Simulation summary

According to PET-MAD-S 1.6 (machine-learned potential), CsKAs3 (space group Fmmm) has a mean atomic volume of 36.2 Å³/atom. According to MACE-MPA-0+D3(BJ) (machine-learned potential), Pd4Te3SeCl8 (space group Cm) has a mean atomic volume of 23.2 Å³/atom. According to HISS, Ta3NbRu2 (space group P-1) (remark: doubtful: the cells may differ in a second way, such as a distortion that only some of them made, so their differences needn't come from the stated change) has a D(E) averaged from about 0.4 eV below to about 0.4 eV above E_F of 0.487 states/eV per atom. At the PBEsol level, HfIrSi (space group P-62m) shows a D(E) averaged from about 0.2 eV below to about 0.2 eV above E_F of 0.461 states/eV per atom. According to HSE06, K2PdCu2Cl8 (space group C2/m) (remark: doubtful) has a m_e* of 2.39 m0. According to PBEsol, MgCd3S2TeSe (space group Pm) (at the lattice parameters of MgZn3S2TeSe) has a m_e* of 0.15 m0. At the r2SCAN level, Cs2Rh2NiS4 (space group Fmmm) shows a magnetic moment per atom of 0.22 Bohr magnetons per atom. At the PBEsol+SOC level, NpCuPO (space group P4/nmm) (+0.8% [001] uniaxial strain) shows a calculated bandgap of 0.00 eV. According to PBEsol, Ba2CaRuSe6 (space group I4/m) ((001)-plane biaxial strain: -2.4%) has a magnetic moment per atom of 0.00 Bohr magnetons per atom. According to HSEsol, GePb8C3 (space group P3m1) has a calculated bandgap of 0.00 eV. According to PET-OMat-S (machine-learned potential), In6AsSb5 (space group Pmm2) (remark: without LO-TO splitting) has a highest phonon wavenumber at q = 0 (without LO–TO splitting) of 193 1/cm. According to PBEsol, ordered NbAs0.5P0.5 (space group Cm) (+3% [001] uniaxial strain) has a D(E) averaged from about 0.4 eV below to about 0.4 eV above E_F of 0.275 states/eV per atom, a total energy per atom referenced to zero strain of 9.375 meV atom⁻¹ and a tension-positive uniaxial stress of 6.267 GPa. At the HISS+SOC level, K2In3 (space group I4/mmm) shows a calculated E_g (direct) of 0.803 eV. At the PET-OMat-S (machine-learned potential) level, ZrIr2Co (space group P4/mmm) ((100)-plane biaxial strain: -1.2%) shows a total energy per atom referenced to zero strain of 5.290 meV atom⁻¹ and an average in-plane stress (tensile positive) of -4.816 GPa. At the HSE06+D3(BJ) level, ordered HfS1.5Se0.5 (space group R3m) shows a calculated E_g (direct) of 1.704 eV. At the SCAN level, Sc2AlNbO7 (space group C2/m) (C2/m ordered phase, 100% dissimilar pairs) (remark: doubtful: it includes the strain energy of another functional's geometry) shows an enthalpy of formation of -3.40 eV per atom. At the optB88-vdW level, Zr5C4O (space group R-3m) (remark: doubtful: it includes the strain energy of another functional's geometry) shows an enthalpy of formation of -1.42 eV per atom. According to MACE-MPA-0 (machine-learned potential), Hf2Ge (space group I4/mcm) (+1% [001] uniaxial strain) has a mean atomic volume of 19.5 Å³/atom. At the r2SCAN level, Ni2CoAl4 (space group P4/mmm) shows a C13 of 98.74 GPa, a C33 of 254.9 GPa, a C44 of 97.07 GPa, a largest atomic spin magnetic moment of 1.232 μ_B, a Poisson's ratio (Hill) of 0.245 and an aggregate compressional wave velocity V_P of 7.192 km/s. At the SCAN+rVV10 level, rock-salt CdS (space group Fm-3m) (+1.2% biaxial strain in the (111) plane) shows a mean atomic volume of 20.3 Å³/atom. In the lab, unstrained CdS (F-43m) shows a volume of 24.81 Å³/atom (diffraction). At the MACE-MPA-0 (machine-learned potential) level, CsAg2OCl (space group P4/mmm) (remark: doubtful: it relaxed to a cell whose proportions differ from the given one's by over 8%) shows a Voigt–Reuss–Hill shear modulus of 8.26 GPa, a Young's modulus E in the Hill approximation of 21.83 GPa, a Γ-point frequency of the computational cell's topmost phonon branch of 317.3 1/cm and a Poisson's ratio (Hill) of 0.321. According to PBEsol, Cr3Rh13 (space group Amm2) (pressurized to 8 GPa) (remark: doubtful) has a lattice parameter a of 7.405 Å, a lattice constant b of 7.419 Å, a lattice constant c of 7.464 Å, a ρ of 12.10 g/cm³, a mean nearest-neighbour distance of 2.565 Å and a min. Rh–1NN distance of 2.530 Å. According to PBEsol, Mg3P2O8 (space group Cmce) (remark: doubtful) has a m_h* (harmonic average over directions) of 2.646 m0. According to SG4, Li2Al2SeS3 (space group Amm2) (P1 ordered phase, 50% dissimilar pairs) has a m_e* of 0.29 m0.